Simulation summary

Within r²SCAN, hcp Pd in P6₃/mmc (remark: doubtful) is found to have a density of states at the Fermi level of 2.282 states/eV per atom.

MgZnGe2O6 in Pmc21 was studied in rigid-ion Morse (force field), where its bulk modulus equals 214 GPa.

Within PET-OMat-S (machine-learned potential), C1 Nb2 Si1 in R3̄m is found to have a lowest optical phonon at the zone centre (negative if imaginary) of 163.2 cm⁻¹.

Within LDA, a 2D sheet of Bi1 Sb1 Te3 (+1.6% in-plane biaxial strain) is found to have a mean distance to the nearest neighbour of 3.015 Å, a height between the outermost atoms of 7.293 Å, a shortest distance from Te to its first shell of neighbours of 2.951 Å and a longest distance from Te to its first shell of neighbours of 3.194 Å.

ferroelectric LiTaO₃ in R3c was studied in HSE06@PBE, where its calculated smallest direct gap equals 5.677 eV. Experiment gives it a smallest direct gap of 4.9 eV (298 K).

Within PBE+D3(BJ), a sheet of SnO (+1% uniaxial strain along a shortest lattice vector) is found to have an ionization potential of 5.43 eV.

Within GFN1-xTB (tight binding), 4H-SiC in P6₃mc (+2% [112̄0] uniaxial strain, lateral dimensions fixed) is found to have an energy relative to the unstrained cell of 5.456 meV/atom and a uniaxial stress, positive in tension of 7.626 GPa.

Al6 Ba1 Hf1 Ni4 in P6/mmm (under uniaxial strain of -3% in the [11̄00] direction) was studied in GGA-PBEsol, where its mean transverse strain equals 0.911 %.

Within PBE+U, Na4NiV2O6 in C2/m is found to have a formation energy of -1.75 eV/atom.

Within GGA-PBEsol, InGaAl2Sb4 in P3m1 is found to have a lowest optical phonon at the zone centre (negative if imaginary) of 23.19 cm⁻¹.

Hf2SnO6 in I4/mmm (at 4 GPa) was studied in GGA-PBEsol, where its electron effective mass equals 0.31 m_e.

A 2D sheet of ordered Sn₀.₅Ge₀.₅Se (+4% in-plane biaxial strain) was studied in rev-vdW-DF2, where its lowest optical phonon at the zone centre (negative if imaginary) equals 58.64 cm⁻¹.

Fe2 In3 S8 Sc1 in R3̄m (+1.5% isotropic strain within the (0001) plane) was studied in r²SCAN, where its magnetic moment equals 0.57 μB/atom.

Within PBEsol+D3(BJ), beta-InSe in P63/mmc (remark: doubtful: it includes the strain energy of another functional's geometry) is found to have a formation energy of -0.41 eV/atom. When InSe (R3m) is measured, the formation enthalpy is -118 kJ/mol (at 298 K).

N1 Sr2 in R3̄m was studied in TPSS, where its density of states within about 0.2 eV of the Fermi level equals 0.323 states/eV per atom and its mean Fermi velocity equals 4.636 10⁵ m/s.

Within LDA, Co1 Cu1 La2 Sb4 in P4̄m2 (+1.5% isotropic strain within the (001) plane) is found to have a density of states within about 0.2 eV of the Fermi level of 0.733 states/eV per atom and a spin polarisation near the Fermi level of -18.18 %.